First-principles data

At the MGGAC level, GdFeO3-type YVO3 shows a largest local magnetic moment (spin contribution) of 1.853 μ_B. When it is measured, the ordered moment is 1.72 μB (low-temperature perovskite phase (below 75 K), single crystal, for V, neutron diffraction magnetic refinement).
At the HSE06 level, Ga substituting for Cd (site 4 of 4) in Cd4HgSeTe4 (space group P1) (1 in 12) shows a substitution energy E_sub of 1.09 eV.